Simulation summary

* tetragonal Hf3N4Ta4Zr [I4mm]: PET-OMat-S (machine-learned potential) shear modulus (Hill average) 103.5 GPa, Young's modulus (Hill average) 267.0 GPa, highest zone-centre vibration of the computed cell 559.0 cm⁻¹, energy of mixing from ZrTaN and HfTaN in the P4/nmm structure 1.012 meV/atom, Poisson's ratio (Hill average) 0.290, longitudinal speed of sound in a polycrystal 5.065 km/s
* CsCaCuSe2 [Cmme]: HSE density 3.788 g/cm³, mean distance to the nearest neighbour 2.673 Å, lattice constant a 7.551 Å, lattice constant b 15.77 Å, lattice constant c 5.809 Å, mean distance from the Ca site to its 4 nearest neighbours 2.869 Å
* tetragonal Al2Co3V [P4/mmm], lattice parameters set to VCo3Ga2 values: MS2 density of states within about 0.2 eV of the Fermi level 0.577 states/eV per atom
* tetragonal Co2MnPt [P4/mmm]: GGA-PBEsol longitudinal speed of sound in a polycrystal 5.521 km/s, transverse speed of sound in a polycrystal 3.275 km/s, elastic Debye temperature 476.8 K
* Ga2SSe2 [I41md]: PET-OMat-S (machine-learned potential) elastic constant C44 16.06 GPa, Poisson's ratio (Hill average) 0.236, longitudinal speed of sound in a polycrystal 3.595 km/s, transverse speed of sound in a polycrystal 2.114 km/s, elastic Debye temperature 227.5 K
* BaMg2Cu2 [I4/mmm], -0.75% uniaxial strain along [001]: r²SCAN lowest optical phonon at the zone centre (negative if imaginary) 93.90 cm⁻¹
* trigonal Ag2CsLiTe2 [P-3m1]: r2SCAN+D3(BJ) hole mass (harmonic mean over directions) 0.269 m_e
* orthorhombic CCrN2Nb2 [Immm], (010) plane strained biaxially by +3%: r2SCAN+rVV10 volume 10.8 Å³ per atom
* monoclinic Br2Sn [C2/m], 6 GPa: rVV10 lowest optical phonon at the zone centre (negative if imaginary) 39.28 cm⁻¹
* trigonal MoTi5 [P-3m1]: r2SCAN+SOC density of states within about 0.2 eV of the Fermi level 1.805 states/eV per atom
* monoclinic Hg3MgNiRh [C2/m], 4 GPa: GGA-PBEsol density of states within about 0.2 eV of the Fermi level 0.423 states/eV per atom
* As2S2Se [R3m]: rev-vdW-DF2 lowest optical phonon at the zone centre (negative if imaginary) 56.22 cm⁻¹
* trigonal C5GeSi5Sn [P3m1], +1.6% biaxial (0001) strain at constant perpendicular cell length: r²SCAN mean distance to the nearest neighbour 1.953 Å, shortest distance from C to its first shell of neighbours 1.842 Å, longest distance from C to its first shell of neighbours 2.210 Å
* α-Sn [Fd-3m], 2 GPa: HSE calculated band gap 0.00 eV [observed: Sn (α, Fd-3m) at ambient pressure: band gap = 0.0 eV (0 K)]
* wurtzite InN [P63mc], -2.4% strain along [11-20], no Poisson relaxation: HSE calculated smallest direct gap 0.747 eV, energy relative to the unstrained cell 6.515 meV/atom, uniaxial stress, positive in tension -5.891 GPa [observed: unstrained InN (wurtzite, P63mc): band gap = 0.7 eV (298 K, approximate)]
* rhombohedral CdSe5Zn4 [R3m], (0001) plane strained biaxially by -1.5%: HSE calculated band gap 1.87 eV [observed: Cd0.2Zn0.8Se (alloy, zincblende, F-43m): band gap = 2.37 eV (film, 300 K, spectroscopic ellipsometry)]